r2SCAN gives CaPdGe$_{2}$(110) (#63) a surface energy of 0.85 J/m2.
As measured, Cu2MnGeS4 (Pmn21) has a band gap of 2.21 eV and a band gap of 1.9 eV. HSE06 predicts that wurtzstannite Cu$_{2}$MnGeS$_{4}$ has a computed least direct gap of 2.06 eV and a computed band gap with spin-orbit coupling of 2.06 eV.
r2SCAN gives NaZr$_{3}$N$_{4}$ (#166) a magnetic moment of 0.00 μB/atom.
r2SCAN+U gives K$_{2}$CeMnO$_{4}$ (#13) a shear modulus of 37 GPa and a Young's modulus of 96 GPa.
In experiments on GeO2 (P42/mnm), the electronic permittivity is 4.4 (along c). r2SCANh predicts that rutile GeO$_{2}$ has an electronic permittivity of 3.83, a lowest optical vibration at Γ of 173 cm⁻¹ and a highest vibration at Γ, with the longitudinal shift of 877 cm⁻¹.
HSE06+D3 gives Sr(OH)Cl (#186) a magnetic moment of 0.00 μB/atom.
r2SCAN, from the optical spectrum gives FeCo2 (I4/mmm) a plasma energy of the free electrons of 7.27 eV.
the Boltzmann equation for a metal (on r2SCAN's electron-phonon coupling, with PBEsol's spin-orbit correction) gives Hf$_{3}$GaN (#63) a mean free path of electrons at 300 K in r2SCAN, with any correction for spin-orbit coupling of 4.8 nm, a phonon-limited resistivity at 300 K of 32.67 μΩ cm, a resistivity at 300 K of a square wire 8 nm wide in r2SCAN, with any correction for spin-orbit coupling of 22.8 μΩ cm, a Drude lifetime of the electrons at 300 K in r2SCAN, with any correction for spin-orbit coupling of 9.3 fs, a ratio of the highest to the lowest resistivity by direction in r2SCAN, with any correction for spin-orbit coupling of 5.35 and a phonon-limited resistivity at 300 K along the best direction in r2SCAN, with any correction for spin-orbit coupling of 16.92 μΩ cm.
r2SCAN predicts that chalcopyrite MgSnAs$_{2}$ has a bulk modulus of 53 GPa.
As measured, Cu2Sb (P4/nmm) has a density of 8.42 g/cm³ (cuprostibite, calculated from cell, natural mineral, X-ray). r2SCAN+rVV10 gives Cu$_{2}$Sb (#129) a density of 8.66 g/cm³, an energy above competing phases of 23 meV/atom, a cohesive energy of 3.66 eV/atom and a states at Fermi level of 0.26 per eV per atom.
r2SCAN predicts that BaAg$_{2}$Sn$_{2}$ (#139) has a magnetic moment of 0.00 μB/atom.
In the lab, TbCd3 (P63/mmc) shows a volume of 23.12 Å³/atom (diffraction). r2SCAN predicts that TbCd3 (P63/mmc) has a volume of 23.2 Å³/atom.
Ziman's formula (on r2SCAN's electron-phonon coupling, with PBEsol's spin-orbit correction) gives BaZnSn3 (I4mm) a rise of the phonon-limited resistivity with temperature at 300 K in r2SCAN, with any correction for spin-orbit coupling of 0.341 % per K.
strained cells' stresses (r2SCAN+rVV10) gives BaSbSe$_{2}$F (#2) a longitudinal modulus, as AMSET was given it of 47 GPa.
r2SCAN gives BaCrTeO$_{6}$ (#5) a shear modulus of 38 GPa and a Young's modulus of 101 GPa.
r2SCAN gives Ba$_{4}$Nb$_{3}$O$_{10}$ (#139) a phonon-limited resistivity at 300 K along the best direction in r2SCAN, with any correction for spin-orbit coupling of 14.30 μΩ cm.
Boltzmann equation in r2SCAN predicts that Mn2AlCr3Se8 (R-3m) (remark: without scattering by spins) has a ratio of the lattice thermal conductivity in r2SCAN at 300 K in the best direction to that in the worst of 1.06, a lattice thermal conductivity in r2SCAN at 300 K in the worst direction of 9.30 W/(m K) and a mean lattice thermal conductivity at 300 K by the Boltzmann equation in r2SCAN of 9.65 W/(m K).
Boltzmann equation in r2SCAN gives Al$_{2}$CS (#122) a share of the lattice thermal conductivity that is tunnelling between modes at 300 K by the Boltzmann equation in r2SCAN of 0.40 %, a ratio of the best direction's lattice thermal conductivity to the worst's at 300 K by the Boltzmann equation in r2SCAN of 1.12, a lattice thermal conductivity in r2SCAN at 300 K in the worst direction of 62.2 W/(m K), a mean width of the phonons, as a share of their frequency, at 300 K by the Boltzmann equation in r2SCAN of 0.29 % and a mean lattice thermal conductivity at 300 K by the Boltzmann equation in r2SCAN of 64.62 W/(m K).
r2SCAN+U gives Bi$_{3}$WO$_{7}$ (#5) a volume of 14.8 Å³/atom.
r2SCAN predicts that Sr$_{2}$Ta$_{15}$O$_{32}$ (#148) has a spin polarisation of the current, negative for the minority spin of 0.00 %, a lowest plasma frequency of any direction of 0.49 eV, a highest plasma frequency of any direction of 0.62 eV, a resistivity times mean free path of 120.4 10⁻¹⁶ Ω m², a resistivity times mean free path, along the best axis of 108.1 10⁻¹⁶ Ω m² and a resistivity times mean free path, along the worst axis of 155.9 10⁻¹⁶ Ω m².
r2SCAN+rVV10 gives BaY$_{2}$O$_{2}$(103) (#139) a surface energy of 0.72 J/m2.
Experimentally, HgCd4S5 (phase not stated) has a density of 5.492 g/cm³ (orthorhombic, X-ray density from lattice parameters). r2SCAN gives HgCd$_{4}$S$_{5}$ (#119) a density of 5.28 g/cm³, an energy above competing phases of 10 meV/atom and a cohesive energy of 2.64 eV/atom.
r2SCAN gives α-Ga$_{4}$GeO$_{8}$ a density of 5.65 g/cm³, an energy above competing phases of 1 meV/atom and a cohesive energy of 4.94 eV/atom.
r2SCAN predicts that Sc$_{2}$ZnGe$_{2}$(301) (#127) has a surface energy of 1.26 J/m2.